Calculated properties

Formula, Symmetry, System, Functional, Remark, Result, experiment
Al4GaP4As, R3m, at 4 GPa, HSE06+D3(BJ), -, calculated band gap 1.99 eV, -
TiSSe, -, sheet, WC, -, density of states within about 0.2 eV of the Fermi level 0.264 states/eV per atom, -
Hg2Ge, Fm-3m, -, DFT (PBE), -, density of states within about 0.2 eV of the Fermi level 0.401 states/eV per atom; mean Fermi velocity 8.838 10⁵ m/s, -
Al3PAs2, P3m1, -, PET-OMat-S (machine-learned potential), -, formation energy -0.52 eV/atom, -
ZrWTe8, P422, -, DFT (PBE), -, formation energy -0.27 eV/atom, -
Ti2SrCaO6, Pmm2, -, DFT (PBEsol), -, density 4.526 g/cm³; mean distance to the nearest neighbour 2.019 Å; lattice constant a 3.857 Å; lattice constant b 7.710 Å; lattice constant c 3.941 Å; mean distance from the Sr site to its 4 nearest neighbours 2.666 Å, -
InAgPt6, P4/mmm, -, MACE-MPA-0 (machine-learned potential), -, shear modulus (Hill average) 54.63 GPa; Young's modulus (Hill average) 149.0 GPa; elastic constant C11 228.4 GPa; elastic constant C12 155.7 GPa; elastic constant C13 159.7 GPa; elastic constant C33 227.7 GPa, -
ZnCdSeTe, P3m1, "+3% biaxial strain in the (10-10) plane, other dimensions held", HSE06 hybrid DFT, -, calculated band gap 1.25 eV, -
Al6Cu2Pt, I4/mmm, at 3 GPa, DFT-LDA, -, calculated band gap 0.00 eV, -
RuHfSr2O6, P4/mmm, -, DFT (PBEsol), doubtful, volume 12.9 Å³/atom, -
WO3, Pm-3m, +1.5% biaxial strain in the (110) plane, DFT (PBE), -, volume 14.4 Å³/atom, unstrained WO3 (P21/c): volume = 13.24 Å³/atom (diffraction)
Sr2SnTiO6, I4/m, -, DFT (PBEsol), doubtful, lattice constant c 8.030 Å; mean distance from the Sn site to its 6 nearest neighbours 2.054 Å, -
Mg3CdS3Te, P3m1, -, r2SCAN meta-GGA, -, electron effective mass 0.24 m_e, -
TiZr2HfO8, I-4, -, WC, -, calculated smallest direct gap 3.506 eV, -
PdCo3Si4, R3, -2% biaxial strain in the (10-10) plane, WC, -, calculated band gap 0.00 eV, -
marcasite-type ruthenium diarsenide, -, +1.6% biaxial strain in the (001) plane, DFT (PBEsol), -, longest distance from As to its first shell of neighbours 2.537 Å; strain normal to the (001) plane -0.811 %, -